crystal  symmetry  observed  method  remark  volume [Å³/atom]
α-GeTe  -  GeTe (Fm-3m): volume 27.27 Å³/atom (diffraction)  MACE-MPA-0 (machine-learned potential)  -  28.6
BaCsI3  Pnma  -  PET-OMat-S (machine-learned potential)  -  52.7
ordered NbAs0.5P0.5  Pc  -  PBEsol  -  16.4
YTaMo4  F-43m  -  PBE  -  18.5
BCoNi  Fmmm  -  PET-OMat-S (machine-learned potential)  -  8.6
half-Heusler AuScSn  F-43m  volume 22.04 Å³/atom (diffraction)  PBE  -  23.0
AuCuFe2Bi2  P-4m2  -  PBE  -  18.8
Bi4I4S3Se  Pm  -  AM05  doubtful: it relaxed to a cell whose proportions differ from the given one's by over 8%  34.1
As3BrCa6Cl2  P31m  -  MS2  -  30.8
F3In  R-3c  volume 15.19 Å³/atom (diffraction)  PBE  -  16.4
delta′-NbN  P63/mmc  volume 10.55 Å³/atom (diffraction)  r²SCAN  -  10.7
As2Nb  C2/m  volume 18.01 Å³/atom (295 K, diffraction)  PET-MAD-S 1.6 (machine-learned potential)  -  18.4
As4MoTa  P1  -  PBE  -  17.8
ordered In0.5Al0.5P0.25As0.75  Amm2  -  PBEsol  -  24.7
ordered AlP0.5As0.5  Pmn21  -  PET-OMat-S (machine-learned potential)  -  22.1
Cs4S2SnTe2  Cmm2  -  PET-OMAD-S (machine-learned potential)  -  42.8
BiO4V  P4/nbm  BiO4V (Pbcn): volume 13.51 Å³/atom (diffraction)  PBE+U  -  13.0
Al2B2N3P  Cm  -  PET-MAD-S 1.6 (machine-learned potential)  -  11.1
Cl2FeP2Ti2  Cm  -  PET-OMat-S (machine-learned potential)  -  19.3
ordered YAl0.5Ga0.5O3  R3  -  PBEsol  -  10.6
BiSbSe2Te  C2/m  -  SevenNet-0+D3(BJ) (machine-learned potential)  -  28.9
Al3BP4  P-43m  -  MACE-MPA-0 (machine-learned potential)  -  18.5
Cu2HfSc  P4/mmm  -  PET-OMat-S (machine-learned potential)  -  17.1
ordered ZnSn0.5Si0.25Ge0.25N2  P1  -  PBE  -  12.5